Mg2NCl (R-3m): calculated and measured properties

Lattice constant a
- calculated, r2SCAN: 3.289 Å
- calculated, PBEsol: 3.286 Å
- expt.: 3.299 Å (powder X-ray diffraction)

Lattice constant c
- calculated, PBEsol: 17.78 Å
- calculated, r2SCAN: 17.77 Å
- expt.: 17.857 Å (powder X-ray diffraction)